Comparing methods with experiment: lattice constant a

rock-salt RbBr (Fm-3m). Calculations give 6.97 Å with PBE0, 6.872 Å with rev-vdW-DF2, 6.927 Å with DFT-r2SCAN, 6.847 Å with DFT-PBEsol and 6.973 Å with DFT-HSE06. In the lab it is 6.892 Å (NaCl type), 6.89 Å (B1) and 6.85 Å (rock-salt, 298 K).

Ba3Mn2O8 (R-3m). Calculations give 5.731 Å with DFT-HSE06, 5.659 Å with DFT-PBEsol and 5.716 Å with DFT-r2SCAN. Experiment gives 5.711 Å (rhombohedral (hexagonal setting), powder, 300 K, hexagonal setting, diffraction) and 5.711 Å (295 K, diffraction).

LiIrIn2 (Fm-3m). Calculations give 6.48 Å with DFT-r2SCAN, 6.527 Å with DFT-PBE and 6.446 Å with DFT-PBEsol. Measurements give 6.464 Å (diffraction).

Cd2EuSb2 (P-3m1). Calculations give 4.694 Å with DFT-PBEsol and 4.787 Å with DFT-PBE. In the lab it is 4.693 Å (trigonal, single crystal, single-crystal X-ray diffraction), 4.683 Å (single crystal, single-crystal X-ray diffraction) and 4.703 Å (trigonal layered, CaAl2Si2 type, single crystal, 300 K, single-crystal X-ray diffraction).

B2 NiAl (Pm-3m). Calculations give 2.891 Å with B3LYP, 2.862 Å with DFT-PBEsol, 2.866 Å with PBE0, 2.862 Å with DFT-r2SCAN and 2.893 Å with DFT-PBE. Measurements give 2.88 Å.

ThCo5 (P6/mmm). Calculations give 4.86 Å with DFT-PBEsol. Experiment gives 5.005 Å (CaZn5 type), 5.01 Å (CaZn5 type, X-ray diffraction) and 4.999 Å (diffraction).

Cr2GaC MAX phase (P63/mmc). Calculations give 2.847 Å with DFT-r2SCAN and 2.831 Å with DFT-PBEsol. In the lab it is 2.884 Å (powder XRD).

K2NiO2 (I4/mmm). Calculations give 3.918 Å with DFT-PBEsol, 3.96 Å with DFT-HSE06 and 4.017 Å with DFT-PBE. In the lab it is 3.953 Å (diffraction).